Calculated properties

* PdNi2AgCu2 (Cmmm): HSE03 (remark: doubtful) lowest optical phonon frequency at Γ (imaginary shown as negative) -53.97 cm⁻¹
* Cd3Mg2S3Se2 (R3m): PET-MAD-S 1.6+D3(BJ) (machine-learned potential) G_VRH 17.05 GPa, E_Hill 46.44 GPa, C11 82.57 GPa, C12 43.95 GPa, C13 38.92 GPa, C33 94.44 GPa
* SnSTe (C2/m), -0.8% biaxial strain in the (100) plane: r2SCAN+rVV10 distance from Sn to its farthest first-shell neighbor 2.899 Å, out-of-plane strain ε⊥ for the (100) orientation 0.814 %
* AlKSe2 (C2): hybrid DFT (HSE06) computed energy band gap 3.71 eV
* PdCa2H4 (I4/mmm): PBEsol on HSE06 bands+SOC (remark: doubtful) 300 K electron mobility averaged over x, y and z 212.3 cm² V⁻¹ s⁻¹, in-plane (basal) electron mobility at 300 K 313.1 cm² V⁻¹ s⁻¹, μe,∥c (300 K) 10.96 cm² V⁻¹ s⁻¹, hole mobility μh at 300 K (averaged over directions) 60.71 cm² V⁻¹ s⁻¹, basal-plane hole mobility at 300 K 91.06 cm² V⁻¹ s⁻¹, hole mobility along the c axis at 300 K 0.027 cm² V⁻¹ s⁻¹
* Ti3TaC2 (P-3m1): MACE-MPA-0 (machine-learned potential) bulk modulus 166 GPa
* GaPt2Ti (P6_3/mmc): DFT (r2SCAN) phonon contribution to the basal-plane electrical resistivity at 300 K 22.44 μΩ·cm, phonon-limited resistivity along the c axis at 300 K 98.50 μΩ·cm, electron-phonon coupling constant λ 0.388, electronic mean free path ℓ at 300 K 6.362 nm
* PtRh2LuB (P4/mmm): DFT-PBEsol V/N 14.3 Å³ per atom
* Ba2GaTaO6 (Fm-3m): MACE-MPA-0 (machine-learned potential) (remark: without LO-TO splitting) highest phonon wavenumber at q = 0 (without LO–TO splitting) 743 cm⁻¹
* PbSr3O4 (I4mm): rVV10 hole effective mass (harmonic mean over directions) 0.477 m0, Γ-point frequency of the computational cell's topmost phonon branch 421.8 cm⁻¹
* Zr3Nb2MoN6 (P3m1): AM05 V/N 10.9 Å³ per atom
* AuAgBaTe2 (Cmme): hybrid DFT (HSE06) computed minimum vertical band gap 1.463 eV
* SrMnRhP2 (I-4m2): DFT-PBEsol V/N 17.1 Å³ per atom
* AuLaAs (P3m1): DFT-PBEsol V/N 23.1 Å³ per atom
* Sr5Te2S2Se (C2/m): DFT-PBEsol formation energy from the elements -1.96 eV/atom
* CsMgAgS2 (Cmme): AM05 (remark: doubtful) hole effective mass (harmonic mean over directions) 0.637 m0
* SnPtBaGe2 (I4mm): DFT (r2SCAN) V/N 23.5 Å³ per atom
* Na3SeF (Pm-3m): DFT (r2SCAN) formation energy from the elements -1.94 eV/atom
* K2SiCl6 (Fm-3m): DFT (r2SCAN) (remark: without LO-TO splitting) highest phonon wavenumber at q = 0 (without LO–TO splitting) 412 cm⁻¹
* ZnCa4Se5 (R-3m): DFT (r2SCAN) V/N 24.6 Å³ per atom
* Co2PdPt5 (I4/mmm), +1.2% uniaxial strain along [001]: EAM (force field) (remark: without LO-TO splitting) highest phonon wavenumber at q = 0 (without LO–TO splitting) 230 cm⁻¹
* NbYO4 (C2/m): DFT-PBEsol average ε∞ 4.322, zero-frequency electronic refractive index (directional average) 2.079
* BaHSI (P6_3mc): hybrid DFT (HSE06) lowest optical phonon frequency at Γ (imaginary shown as negative) 28.95 cm⁻¹
* antifluorite Mg2Si, -1% uniaxial strain along [111]: DFT (r2SCAN) (remark: without LO-TO splitting) highest phonon wavenumber at q = 0 (without LO–TO splitting) 298 cm⁻¹; vs experimental value: unstrained Mg2Si (Fm-3m): highest zone-centre phonon = 266.9 cm⁻¹ (300 K, infrared-active TO mode)